Li10Zr6S17 (space group C2/m) by r2SCAN meta-GGA => calculated E<sub>g</sub> 1.36 eV
Li<sub>4</sub>ScTeBr<sub>5</sub> (space group C2/m) by HSE06 hybrid DFT => calculated E<sub>g</sub> 2.85 eV
Mg<sub>3</sub>N<sub>2</sub> (magnesium nitride) (space group P-3m1) by HSE06 hybrid DFT => calculated E<sub>g</sub> 2.84 eV [observed: Mg3N2 (Ia-3): band gap = 2.8 eV]
Ba<sub>3</sub>Ge<sub>2</sub>O<sub>4</sub>Te<sub>3</sub> (space group R3m) by r2SCAN meta-GGA => calculated E<sub>g</sub> 1.54 eV [observed: band gap = 2.08 eV (trigonal)]
ScRhO<sub>3</sub> (space group R3c) by HSE06 hybrid DFT => calculated E<sub>g</sub> 3.05 eV
ThRu<sub>3</sub>C (space group Pm-3m) by r2SCAN meta-GGA => calculated E<sub>g</sub> 0.00 eV
Ta<sub>8</sub>Nb (space group I4/mmm) by r2SCAN meta-GGA => calculated E<sub>g</sub> 0.00 eV
Li<sub>2</sub>AgSi (space group F-43m) by r2SCAN+rVV10 => calculated E<sub>g</sub> 0.00 eV
SrZn<sub>2</sub>Sb<sub>2</sub> (space group P-3m1) by HSE06 hybrid DFT => calculated E<sub>g</sub> 0.33 eV [observed: band gap = 0.27 eV (polycrystal, thermal gap from the Seebeck maximum)]
BaPtBr<sub>6</sub> (space group F-43m) by r2SCAN+rVV10 => calculated E<sub>g</sub> 1.05 eV
TlSmSe<sub>2</sub> (space group R-3m) by HSE06 hybrid DFT (remark: 4f levels left out) => calculated E<sub>g</sub> 1.67 eV
CaSiN<sub>2</sub> (calcium silicon nitride) (space group Pna2<sub>1</sub>) by HSE06 hybrid DFT => calculated E<sub>g</sub> 4.87 eV [observed: CaSiN2 (orthorhombic, Pbca): optical gap = 4.16 eV (approximate value, diffuse reflection spectrum)]
BaPtP (space group P6<sub>3</sub>/mmc) by r2SCAN meta-GGA => calculated E<sub>g</sub> 0.00 eV [observed: BaPtP (P213): band gap = 0 eV (a metal, no gap)]
OII-hafnium dioxide by DD-r2SCANH with spin-orbit coupling => calculated E<sub>g</sub> 5.52 eV [observed: HfO2 (phase not stated): band gap = 5.9 eV]
Ca<sub>3</sub>N<sub>2</sub> (calcium nitride) (space group C2/m) by r2SCAN meta-GGA => calculated E<sub>g</sub> 1.92 eV [observed: Ca3N2 (α, anti-bixbyite, Ia-3): band gap = 1.55 eV]
Cs2RbAg3As2 (space group R-3m) by HSE06 hybrid DFT => calculated E<sub>g</sub> 1.97 eV
CaTaO<sub>2</sub>N (calcium tantalum oxynitride) (space group Cmc2<sub>1</sub>) by r2SCAN meta-GGA => calculated E<sub>g</sub> 2.51 eV [observed: CaTaO2N (perovskite, Pnma): band gap = 2.4 eV]
LiBr<sub>3</sub>·2H<sub>2</sub>O (space group P2/m) by HSE06 hybrid DFT => calculated E<sub>g</sub> 2.89 eV
CaTeCl6 (space group R-3, rhombohedral) by DD-r2SCANH with spin-orbit coupling => calculated E<sub>g</sub> 4.35 eV
ordered BiBr<sub>1.5</sub>Cl<sub>1.5</sub> (space group P-3) by an optimally tuned hybrid with spin-orbit coupling => calculated E<sub>g</sub> 3.84 eV
Hg2Te3O8 (space group C2/c) by HSE06 hybrid DFT => calculated E<sub>g</sub> 3.45 eV
Ca<sub>2</sub>Cu<sub>6</sub>As<sub>5</sub> (space group I4/mmm) by r2SCAN meta-GGA => calculated E<sub>g</sub> 0.00 eV
PtSeS (space group P2/m) by r2SCAN+rVV10 => calculated E<sub>g</sub> 0.30 eV
KNa<sub>2</sub>PO<sub>4</sub> (space group Pmn2<sub>1</sub>) by HSE06 hybrid DFT => calculated E<sub>g</sub> 6.10 eV